Calculated properties

- Ge1 Mo2 Nb4 Si3 in Imma, No. 74: HSE06 density of states within about 0.4 eV of the Fermi level 0.477 states/eV per atom
- Al2 Co1 Ir2 Ti2 V1 in P-4m2, No. 115, P-4m2 ordered phase, 100% dissimilar pairs: r2SCAN density of states within about 0.4 eV of the Fermi level 0.193 states/eV per atom, spin polarisation near the Fermi level 55.75 %, largest spin moment on one atom 2.206 μB
- Nb1 Se5 Te3 Zr3 in P3m1, No. 156: BEEF-vdW density of states within about 0.4 eV of the Fermi level 0.526 states/eV per atom
- C3 Lu1 N1 Y7 in R3m, No. 160, at 1.5 GPa: HSE06 density of states within about 0.4 eV of the Fermi level 0.467 states/eV per atom
- V4Se7S in P3m1, spins ferromagnetic: r²SCAN+D3(BJ) density of states within about 0.4 eV of the Fermi level 0.464 states/eV per atom, spin polarisation near the Fermi level 68.47 %, largest spin moment on one atom 1.278 μB
- C1 Nb1 Zr1 in P-3m1, No. 164, at 2.5 GPa: r²SCAN+rVV10 density of states within about 0.4 eV of the Fermi level 0.643 states/eV per atom
- pyrochlore Y2Ru2O7, under biaxial strain of -2% in the (001) plane: PBEsol density of states within about 0.4 eV of the Fermi level 0.686 states/eV per atom, spin polarisation near the Fermi level -12.16 %, largest spin moment on one atom 0.268 μB [lab value: unstrained Y2Ru2O7 (cubic pyrochlore, Fd-3m): ordered moment 1.36 μB (for Ru, neutron powder diffraction)]
- WNi2Si3 in Pmc21, -0.75% biaxial strain in the (100) plane: SCAN+rVV10 density of states within about 0.4 eV of the Fermi level 0.221 states/eV per atom